[r²SCAN] beryllium zinc sulfide (BeZnS2) (space group P-4m2), +1% [100] uniaxial strain: CBM effective mass = 0.41 m_e
[GGA-PBEsol] aluminium antimonide (AlSb): Voigt-Reuss-Hill Poisson ratio ν_VRH = 0.270, Vickers hardness HV from an empirical formula = 4.404 GPa, polycrystalline longitudinal sound velocity = 4.675 km/s, polycrystalline transverse sound velocity = 2.624 km/s, θD from the mean sound velocity = 282.5 K; vs experiment: Poisson's ratio 0.26 (polycrystal, 298 K), Knoop hardness 4 GPa, longitudinal speed of sound 4.85 km/s (298 K), transverse speed of sound 2.84 km/s, Debye temperature 292 K (referred to 0 K)
[GGA-PBEsol] titanium niobium carbide (TiNbC2) (space group P4/mmm): atomic volume = 10.5 Å³ per atom
[PBE+D3] Al3P2Sb (space group I-4m2) (remark: doubtful): CBM effective mass = 0.34 m_e
[GGA-PBEsol] titanium orthosilicate (TiSiO4) (space group F-43m): D_calc = 1.880 g/cm³, nearest-neighbor distance averaged over all atoms = 1.655 Å, lattice parameter along the a axis = 7.908 Å, avg. NN distance at the Ti site (4 neighbors) = 1.797 Å
[r²SCAN] TaNb intermetallic (space group Pm-3m): formation energy per atom = 0.01 eV atom⁻¹
[r²SCAN] AuGa2 intermetallic (space group Fm-3m), +1.5% isotropic strain within the (001) plane (remark: doubtful): E(ε) − E(0) = 2.359 meV per atom
[GGA-PBE] YNiSb (space group F-43m), +3.6% biaxial strain in the (001) plane, other dimensions held: E(ε) − E(0) = 35.61 meV per atom, average in-plane normal stress (+ tensile, − compressive) = 6.673 GPa